DFT results

[DFT-r2SCAN] OsUTlO6 (space group Imma): V/N = 16.8 A^3/atom
[DFT-r2SCAN] Au2PdSb4 (space group C2/m): V/N = 23.7 A^3/atom
[DFT-r2SCAN] Al3AgY (space group I4mm): V/N = 19.6 A^3/atom
[r2SCAN+rVV10] SrPb2S3 (space group Immm): V/N = 26.6 A^3/atom
[DFT-r2SCAN] RhCu3Al6 (space group Pnnm): V/N = 14.7 A^3/atom
[r2SCAN+rVV10] C17H19IrOS (space group P-1): V/N = 9.3 A^3/atom
[r2SCAN+rVV10] Bi2GaLiK2 (space group Ibam): V/N = 31.2 A^3/atom
[DFT-r2SCAN] Hf2Sc3MgN6 (space group C2/m): V/N = 11.3 A^3/atom
[r2SCAN+rVV10] Si2O3Cl2 (space group R-3): V/N = 19.2 A^3/atom [experiment: volume = 20.34 Å³/atom (291 K, diffraction)]
[DFT-r2SCAN] UCuLiS4 (space group Imm2): V/N = 20.8 A^3/atom
[r2SCAN+rVV10] NaCuMnTe2 (space group P3m1): V/N = 24.9 A^3/atom
[DFT-r2SCAN] ordered Mg0.5Zn1.5Ir (space group Cmmm): V/N = 14.3 A^3/atom